Simulation summary

Q: What does HSE12 give for the (010) surface of CrIr5 (space group Cmmm) (11.4 Å film) (remark: doubtful)?
A: The E_vac − E_F is 5.51 eV.

Task: estimate the r2SCAN result for a neutral Au vacancy (4-fold site) in Au4AlP10 (space group R3m) (30-atom cell).
Answer: mean radial shift ⟨Δr⟩ of the defect's first neighbours (negative if inward) -0.147 angstrom and maximum host-atom displacement 0.163 angstrom

Task: estimate the BEEF-vdW result for BaIrO6Ru (space group P312).
Answer: average DOS within approximately ±0.4 eV of the Fermi level 0.442 states/eV per atom, spin polarization around the Fermi energy 15.41 % and largest local spin magnetic moment μ_spin 1.103 μB

Q: What does N12 give for a sheet of HfTi2VSe8?
A: The average DOS within approximately ±0.4 eV of the Fermi level is 0.430 states/eV per atom, the spin polarization around the Fermi energy is 48.43 % and the largest local spin magnetic moment μ_spin is 1.098 μB.

Task: estimate the HSE06 result for ordered Sc0.75Al0.25N (space group Pmmn).
Answer: theoretical E_g (direct) 1.361 eV

Task: estimate the r2SCAN+rVV10 result for 14H polytype of plumbous iodide.
Answer: volume 42.4 A^3/atom
In experiments on PbI2 (R-3m), the volume is 41.84 Å³/atom (diffraction).

Q: What does HSE12 give for Ge4Ni3PtSr2 (space group P-4m2)?
A: The average DOS within approximately ±0.4 eV of the Fermi level is 0.358 states/eV per atom.

Q: What does PBEsol give for a neutral selenium-site vacancy (site 1 of 2) in ordered ScTe0.25Se0.75 (space group Pmmm) (32-site supercell)?
A: The average DOS within approximately ±0.4 eV of the Fermi level is 0.664 states/eV per atom.

Q: What does HSE06 give for Mo2NbW (space group Immm) (remark: doubtful: it includes the strain energy of another functional's geometry)?
A: The E_form is -0.07 eV atom⁻¹.

Task: estimate the optPBE-vdW result for a tungsten atom occupying a hafnium lattice site in CoHfSi (space group Pnma) (25% W doping).
Answer: average DOS within approximately ±0.4 eV of the Fermi level 0.638 states/eV per atom

Q: What does PBEsol give for ordered Ba0.5Ca0.5Au (space group P4/mmm) (remark: without LO-TO splitting)?
A: The top zone-centre optical mode is 181 cm^-1.

Task: estimate the HSE06 result for a (110)-oriented GeLa4Mg3 surface (space group P4/mmm) (thickness t = 11.1 Å) (remark: doubtful: it includes the strain energy of another functional's geometry).
Answer: E_surf 0.81 J/m^2

Q: What does PBE0 give for a neutral indium-site vacancy (site 1 of 4) in ordered In0.8Al0.2P0.8Sb0.2 (space group Cm) (30-site supercell)?
A: The theoretical width of the largest electronic gap close to E_F is 0.444 eV, the theoretical E_gap (HOMO-LUMO) is 0.000 eV and the largest local spin magnetic moment μ_spin is 0.323 μB.

Q: What does PBEsol give for a (11-20)-oriented Ba6CuNi surface (space group P-31c) (thickness t = 7.6 Å)?
A: The E_vac − E_F is 2.32 eV.

Task: estimate the PBEsol result for a neutral interstitial helium atom in elemental rhodium (27-site supercell, all Δμ = 0 relative to the elemental phases).
Answer: formation enthalpy 5.19 eV

Task: estimate the PET-MAD-S 1.6 (machine-learned potential) result for AlBInSb3 (space group Imm2).
Answer: Θ_D (elastic) 262.3 K

Task: estimate the PBEsol result for Fe substituting for Ni (site 1 of 2) in Ni3Se4O10Cl2 (space group C2/m) (11.1% Fe) (remark: not the ground state).
Answer: cell spin magnetic moment 20 μB and largest local spin magnetic moment μ_spin 3.546 μB

Task: estimate the HSE06+D3(BJ) result for a neutral H interstitial in PH4Br (space group P4/nmm) (48-atom cell) (remark: doubtful: differences from other cells or methods may come from unequal k-meshes, smearings or other settings).
Answer: largest local spin magnetic moment μ_spin 0.311 μB

Task: estimate the PBEsol result for Co4IrZr (space group F-43m).
Answer: a-axis length 6.692 angstrom

Q: What does MACE-MPA-0 (machine-learned potential) give for a neutral tantalum-site vacancy (next to 6 Se) in Se2TaTe2W (space group P3m1) (36-site supercell, all Δμ = 0 relative to the elemental phases) (remark: doubtful: it includes the strain energy of another functional's geometry)?
A: The formation enthalpy is 3.34 eV.

Q: What does LDA give for a (100)-oriented MgRh2Zn2 surface (space group P4/mbm) (thickness t = 10.3 Å)?
A: The E_vac − E_F is 4.66 eV.

Q: What does HSE06 give for a (11-20)-oriented Ag3CoCu2 surface (space group P3m1) (thickness t = 4.1 Å)?
A: The spin polarization around the Fermi energy is -6.34 % and the largest local spin magnetic moment μ_spin is 2.071 μB.

Task: estimate the vdW-DF2 result for a (001)-oriented Cu8Fe surface (space group I4/mmm) (thickness t = 7.1 Å) (remark: not the ground state).
Answer: magnetic moment per atom 0.32 μB/atom

Q: What does HSE03 give for AgGaZn (space group P3m1)?
A: The volume is 16.8 A^3/atom.